Simulation summary

Compound  Symmetry  Case  Method  Result  measured
germanium(II) sulfide  R3m, #160  -  PBE  theoretical lowest direct bandgap 0.485 eV  GeS (Pnma): smallest direct gap = 1.59 eV (single crystal, 295 K, photoreflectance)
Zn4SnSiO8  I-4, #82  under biaxial strain of -1.5% in the (110) plane  rigid-ion Morse (force field)  lowest Γ-point phonon frequency excluding acoustic modes (imaginary reported as negative) 90.10 cm^-1  -
ordered Sn0.75Ge0.25O  Cm, #8  -  rev-vdW-DF2  lattice parameter along the a axis 5.024 Å; lattice constant b 4.623 Å; lattice parameter c 11.84 Å; theoretical density 5.956 g/cm³; average nearest-neighbor distance 2.081 Å; lattice angle β of the conventional cell 91.32 °  -
Cu4BN2Cl  P4/mmm  -  MACE-MPA-0 (machine-learned potential)  bulk modulus K 73 GPa  -
WC-type molybdenum mononitride  -  -  PBEsol  mean atomic volume 9.9 A^3/atom  MoN (P63mc): volume = 10.01 Å³/atom (diffraction)
ZrSSe  I212121, #24  -  MACE-MPA-0 (machine-learned potential)  mean atomic volume 33.7 A^3/atom  -
AgMnTaO4  P4322  -  PBE+U  lattice parameter along the a axis 6.487 Å; lattice parameter c 9.155 Å  -
RhAuPb4  I422, #97  under uniaxial strain of -0.8% in the [110] direction  r2SCAN  near-Fermi-level density of states (DOS, window half-width ≈ 0.2 eV) 0.486 states/eV per atom  -